Simulation summary

Crystal, Space group, Case, Method, Result, expt.
HfIrCo4, F-43m, -, vdW-DF-cx, net moment 0.98 μB/atom, -
Mn2B, I4/mcm, -1% biaxial strain in the (100) plane, HSE06, volume 8.3 Å³/atom, unstrained Mn2B (I4/mcm): volume 9.29 Å³/atom (diffraction)